Calculated properties

YSi2TaO8 in I-4
functional: DFT-PBE
computed E_gap: 3.4 eV

bulk Janus 3R-MoSSe, -2% (0001) biaxial strain
functional: HSE06@PBE
computed E_gap: 1.2 eV
measured: MoSSe (Janus 1H monolayer, P3m1): optical gap = 1.75 eV (monolayer, 77 K, photoluminescence)

rhombohedral Al2Ga3Sb5 in R3m, -1.5% [11-20] uniaxial strain
functional: DFT-r2SCAN
computed E_gap: 0.4 eV
measured: Al0.4Ga0.6Sb (alloy, F-43m): band gap = 1.16 eV (300 K, cast ingot, p-type 8.6e17 to 2.8e18 cm-3, optical)

orthorhombic SiCO4 in Cmmm, at p = 3 GPa
functional: optB88-vdW
computed E_gap: 2.3 eV

rhombohedral MgCaPI in R3m
functional: HSE06@PBE
computed E_gap: 2.7 eV

tetragonal Au2Na2TeSe in P4mm, at p = 1.5 GPa
functional: PBEsol0
remark: doubtful: the k-mesh, or the interpolation on it, may be too coarse
computed E_gap: 0.7 eV

hexagonal InTe in P63/mmc, -0.75% [11-20] uniaxial strain
functional: PBE0
computed E_gap: 1.4 eV
measured: InTe (P63/mmc): band gap = 1.8 eV (film, 2 layers, scanning tunnelling spectroscopy)

1T-HfS2 in P-3m1, +0.8% (0001) biaxial strain
functional: TPSS
computed E_gap: 1.0 eV
measured: unstrained HfS2 (P-3m1): band gap = 1.96 eV (indirect)